First-principles data

* InCdBr₃ in Pnma: DD-r2SCANH with spin-orbit coupling calculated VBM–CBM gap 3.52 eV
* ordered Mg₀.₂Hg₀.₈Te in I4̄m2: HSE06+D3 calculated VBM–CBM gap 0.60 eV
* Ni₂MgCe₂ in P4/mbm: r2SCAN meta-GGA calculated VBM–CBM gap 0.00 eV
* ZnLa₂BaO₅ in Pnma: HSE06 hybrid DFT calculated VBM–CBM gap 4.57 eV; vs experimental value: ZnLa2BaO5 (I4/mcm): optical gap = 4.7 eV (roughly, from a Tauc plot for an indirect gap, at an unstated temperature, by diffuse reflectance, on a powder)
* ordered Cd₀.₈Zn₀.₂Te in R3m: HSE06 hybrid DFT calculated VBM–CBM gap 1.51 eV; vs experimental value: Cd0.8Zn0.2Te (alloy, F-43m): band gap = 1.57 eV (300 K, optical transmission cut-on)
* CsK2Sb in Fm-3m: G0W0 with spin-orbit coupling calculated VBM–CBM gap 2.07 eV; vs experimental value: band gap = 1.0 eV (cubic, AlCu2Mn type, p-type)
* trigonal GST-427: HSE06 hybrid DFT calculated VBM–CBM gap 0.54 eV
* VSc₄Zn₃Ag₈F₂₈ in P1̄: r2SCANh calculated VBM–CBM gap 0.36 eV